C6H6N4O3Pb (P-1): calculated and measured properties

Volume
- calculated, r2SCAN+rVV10: 10.23 Å³/atom
- expt.: 10.57 Å³/atom (150 K, diffraction)